Simulation summary

(010) Sn$_{8}$AuNi surface (#21), film 5.8 angstroms in thickness by DFT (r2SCAN) => computed bandgap energy 0.00 eV
AlN, neutral Li in an interstitial position (Li$_{\mathrm{i}}$), 36-atom supercell, Al-rich conditions by optB88-vdW (remark: doubtful: it includes the strain energy of another functional's geometry) => formation enthalpy 4.33 eV
(0001) Co$_{9}$MoTa$_{2}$ surface (#166), film 18.4 angstroms in thickness by DFT (PBEsol) => specific surface energy 3.12 J/m2
ZrHfSi$_{2}$SeS (#44) by DFT (r2SCAN) => Zr$_{2}$Si$_{2}$SeS–Hf$_{2}$Si$_{2}$SeS mixing energy (P4mm endmembers as reference) 0.322 meV/atom
LiGe (#141) by DFT (PBEsol) => density of states within about 0.4 eV of the Fermi energy 0.222 states/eV per atom
Ti3AlC2 (P63/mmc), B substituting for C, 8.33% B by DFT (r2SCAN) => density of states within about 0.4 eV of the Fermi energy 0.313 states/eV per atom
(100) HfO$_{2}$ surface (#12), film 18.9 angstroms in thickness by DFT (r2SCAN) => conduction band minimum below the vacuum level 1.85 eV; vs experiment: HfO2 (phase not stated): electron affinity = 2.5 eV
Ge, neutral H in an interstitial position (H$_{\mathrm{i}}$), 32-atom supercell by RPBE (remark: doubtful) => net μ$_{spin}$ per cell 0.184 μ_B, largest atomic spin magnetic moment 0.024 μ_B
4H-SnS$_{2}$, atomically thin sheet, 1 ML by DFT (LDA) => energy of cleavage 0.17 J/m2
HgNa$_{2}$O$_{2}$ (#139), neutral F in an interstitial position (F$_{\mathrm{i}}$), vs. pure elements, 25 atoms/cell by DFT (PBE) => formation enthalpy -1.90 eV
orthorhombic SnSe (#62), atomically thin sheet, 3-layer slab by DFT (LDA) => computed bandgap energy 0.65 eV; vs experiment: SnSe (alpha phase, Pnma): band gap = 1.4 eV (few layers, film, 6 layers, 4.2 K, scanning tunneling spectroscopy)
SnSiO4 (C2221), (110) surface, 5.1 Å film by DFT (LDA) => conduction band minimum below the vacuum level 5.89 eV
Co$_{4}$NbTi (#216), neutral Co on the Nb site (Co$_{\mathrm{Nb}}$), vs. pure elements, 24 atoms/cell by SevenNet-l3i5 (machine-learned potential) => formation enthalpy 0.61 eV
PbSeO3 (P21/m), sheet, 1 layer by HSE06@PBE => conduction band minimum below the vacuum level 1.95 eV
ZnPt (#12) by DFT (PBE) => a 4.068 Å, unit-cell edge length b 4.061 Å, cell length c 3.540 Å, mass density 14.79 g/cc, average distance from each atom to its closest neighbor 2.694 Å, average bond length from Zn to its 12 closest atoms 2.755 Å
(010) ZnNa$_{2}$GeO$_{4}$ surface (#12), film 4.5 angstroms in thickness by HSE06@PBE => IP 5.49 eV